First-principles data

With DFT-PBEsol, we obtain for cubic Ti₃Pt (Pm-3m, #221) a volume of 16 Å^3/atom. Experimentally, Ti3Pt (Pm-3n) has a volume of 15.91 Å³/atom (diffraction).
Calculations on trigonal In₂Al₂STe₃ (P3m1, #156) with r²SCAN+D3(BJ) yield a volume of 31 Å^3/atom.
Calculations on rhombohedral Mg₄CdS₃Se₂ (R3m, #160) with DFT-PBEsol yield a volume of 19 Å^3/atom.
Calculations on cubic palladium monotelluride (Fm-3m, #225) with WC yield a volume of 21 Å^3/atom. As measured, PdTe (P63/mmc) has a volume of 21.17 Å³/atom (diffraction).
Calculations on tetragonal UCoGa₅ (P4/mmm, #123) (+0.5% biaxial strain in the (001) plane) with TM yield a volume of 16 Å^3/atom. When unstrained UCoGa5 (P4/mmm) is measured, the volume is 17.21 Å³/atom (diffraction).
With DFT-PBEsol, we obtain for tetragonal CdSc₂O₄ (P-42m, #111) a volume of 16 Å^3/atom.
With DFT-PBEsol, we obtain for YAuTe2 (P-3m1) a volume of 27 Å^3/atom.
With rev-vdW-DF2, we obtain for monoclinic InGa₃Te₂Se₂ (Cm, #8) (-3% uniaxial strain along [010]) a volume of 29 Å^3/atom.
With LDA+U, we obtain for trigonal MgZnO₂ (P3m1, #156) (-3% uniaxial strain along [11-20]) a volume of 11 Å^3/atom.
Calculations on Cr6NiPt (Pm-3) with DFT (LDA) yield a volume of 11 Å^3/atom.
Calculations on hexagonal Ba₃Mg₃In₂Ga (P-62m, #189) (+1% biaxial strain in the (11-20) plane) with DFT (r2SCAN) yield a volume of 33 Å^3/atom.
Calculations on PbO (Pm-3m) with WC yield a volume of 16 Å^3/atom. Experimentally, PbO (P4/nmm) has a volume of 19.83 Å³/atom (295 K, diffraction).
With DFT (r2SCAN), we obtain for orthorhombic ZrTa₄Mo (Amm2, #38) (-1.5% biaxial strain in the (010) plane) a volume of 18 Å^3/atom.
With DFT (r2SCAN), we obtain for trigonal V₂Ta₄C₃N₃ (P3m1, #156) a volume of 10 Å^3/atom.
Calculations on Ti4Pd2Si3Ge (Amm2) with MACE-MPA-0 (machine-learned potential) yield a volume of 15 Å^3/atom.
Calculations on rhombohedral WMoSi₃C₅ (R3m, #160) (-3% biaxial strain in the (0001) plane) with MACE-MPA-0 (machine-learned potential) yield a volume of 11 Å^3/atom.
Calculations on GeS2 (I-42d) with PET-OMat-S (machine-learned potential) yield a volume of 26 Å^3/atom. Measurements on GeS2 (I-42d) find a volume of 22.88 Å³/atom (diffraction).
With DFT (LDA), we obtain for cubic RuPd₃ (Pm-3m, #221) a volume of 14 Å^3/atom.
With DFT (r2SCAN), we obtain for orthorhombic InGa₃PSb₃ (Amm2, #38) (+1.5% biaxial strain in the (100) plane) a volume of 29 Å^3/atom.
With DFT (r2SCAN), we obtain for monoclinic MoSn₃S₆Se₂ (C2/m, #12) a volume of 24 Å^3/atom.
With PET-OMat-S+D3(BJ) (machine-learned potential), we obtain for C4H20B4Cl2N2O6 (P-1) (+1.6% uniaxial strain along [010]) a volume of 10 Å^3/atom.
Calculations on tetragonal Pt₅Cu (P4/mmm, #123) with OFR2 yield a volume of 15 Å^3/atom.
With rev-vdW-DF2, we obtain for trigonal YCuP₂Te₆ (P-31c, #163) a volume of 30 Å^3/atom.
With DFT-PBEsol, we obtain for tetragonal BaZn₂Bi₂ (I4/mmm, #139) a volume of 27 Å^3/atom.